Simulation summary

With r2SCAN+rVV10, we obtain for Cd2Sn2SbP3 in C2 a volume per atom of 27.3 Å^3/atom.
Calculations on tetragonal LiSSb in P4/nmm with HSE06+D3 yield a formation energy per atom of -0.81 eV per atom.
Calculations on hexagonal BaGa2Rh3 in P6/mmm with r2SCAN, for the best-conducting or the mean polarisation (remark: above a zero of ε1 at 4.27 eV that is too damped to count) yield a first plasmon energy E_p (best-conducting or mean polarisation) of 11.81 eV.
Calculations on the orthorhombic O14Sb5Y(100) surface in Pnma with r²SCAN yield an E_surf of 0.69 J/m².
Calculations on the triclinic O10Sn4Ti(112) surface in P-1 with r2SCAN+rVV10 yield an E_surf of 1.31 J/m².
With r²SCAN, we obtain for AgZn2BO4 in Pmn21 a calculated density of 6.20 g/cm³, an energy relative to competing phases of 38 meV atom⁻¹ and an energy of cohesion of 4.56 eV per atom.
Calculations on KGe2V3O9 in P63/mmc with HSE06, on the structure from r2SCAN+U yield a high-frequency dielectric constant of 3.38.
Calculations on orthorhombic Nd2S3 with HSE (remark: 4f levels left out) yield a computed band gap of 1.53 eV. In experiments on Nd2S3 (phase not stated), the band gap is 2.7 eV.
With r2SCAN+U, we obtain for β-CrHO2 in Pmn2_1 a computed direct band gap of 3.12 eV.
With vdW-DF-cx, we obtain for tetragonal Si2Ta3 in P4/mbm a calculated density of 12.80 g/cm³, an energy relative to competing phases of 46 meV atom⁻¹ and a DOS at the Fermi level of 0.64 per eV per atom.
With r²SCAN, we obtain for VFe3Si2 in C2/m a volume per atom of 10.8 Å^3/atom.
With r²SCAN, we obtain for rhombohedral Ir3S8 in R-3 a formation energy per atom of -0.44 eV per atom.
With r2SCAN+rVV10, we obtain for orthorhombic GeIn2Sr3 in Cmcm a bulk modulus K of 34 GPa.
Calculations on Cd5TeS4 in I-4m2 with r2SCAN+rVV10 yield an aa component of the lattice thermal conductivity tensor at 300 K (BTE with r2SCAN force constants) of 3.99 W m⁻¹ K⁻¹, a κ_lat,b (300 K, BTE, r2SCAN) of 3.99 W m⁻¹ K⁻¹, a lattice contribution to the c-axis thermal conductivity at 300 K from Boltzmann transport theory at the r2SCAN level of 2.46 W m⁻¹ K⁻¹, a Λ_50 at 300 K (phonon BTE, r2SCAN) of 29.8 nm, an isotopically pure average lattice thermal conductivity at 300 K (r2SCAN, BTE) of 3.55 W m⁻¹ K⁻¹ and a relative weight of four-phonon processes in the scattering of heat-conducting phonons at 300 K from r2SCAN with van der Waals interactions of 28.9 %.
Calculations on La4OsSi in C2/c with r²SCAN (remark: the magnetic order is undecided) yield a site magnetic moment (max.) of 0.08 Bohr magnetons, a magnetization of 0.03 T and an absolute value of the spin polarization at E_F of 9 %.
Calculations on trigonal In2Te in P-3m1 with r²SCAN (remark: metallic, and in good metals electrons carry most of the heat) yield a κ_e (Wiedemann–Franz, 300 K) of 22.00 W m⁻¹ K⁻¹, a Debye-averaged speed of sound of 1.68 km/s, a longitudinal sound velocity along the fastest direction of 3.48 km/s, a minimum sound velocity over all directions of 1.09 km/s, a polycrystalline acoustic impedance of 17.5 MRayl and a Cahill–Watson–Pohl κ_L,min at T = 300 K of 0.33 W m⁻¹ K⁻¹.
Calculations on L10 AgSbTe2 with r2SCAN+rVV10 yield a formation energy per atom of -0.04 eV per atom. Experimentally, AgSbTe2 (Fm-3m) has a formation enthalpy of -44.5 kJ/mol (298 K, EMF).
Calculations on tetragonal BiPr4Te3 in I4/mmm with r2SCAN+rVV10 yield a volume per atom of 33.2 Å^3/atom.
Calculations on CaCu(SeO3)2 in C2/c (temperature: 300) with Boltzmann equation in the hybrid HSE06 (remark: without scattering by spins) yield a HSE06-BTE ⟨κ_l⟩ at 300 K of 2.72 W m⁻¹ K⁻¹, a min. principal κ_L (300 K, BTE, HSE06) of 1.65 W m⁻¹ K⁻¹ and a highest-to-lowest directional ratio of lattice thermal conductivity κ_l at 300 K obtained by solving the BTE with HSE06 of 2.29.
Calculations on BaBe2(BO3)2 in Fddd with r²SCAN yield a volume per atom of 10.9 Å^3/atom. Measurements on BaBe2(BO3)2 (Fddd) find a volume of 10.89 Å³/atom (diffraction).
With r2SCAN's bands fitted to HSE06's (with spin-orbit coupling), we obtain for triclinic Cs2Li2O4Ti in P-1 a signed HSE06+SOC energy gap of the underlying bands (negative = overlap) of 5.70 eV.
Calculations on NaNO2 in Imm2 with r²SCAN yield a bulk modulus K of 30 GPa. Experimentally, it has a bulk modulus of 21.9 GPa (single crystal, X-ray diffraction in a diamond anvil cell).
With G0W0 with spin-orbit coupling, we obtain for Cd4Te2SeS in I-42m a computed band gap of 1.40 eV.
Calculations on BiTaO4 in P-1 with DD-r2SCANH with spin-orbit coupling yield a computed band gap of 4.30 eV. In experiments on it, the band gap is 3.06 eV (powder, UV-vis diffuse reflectance).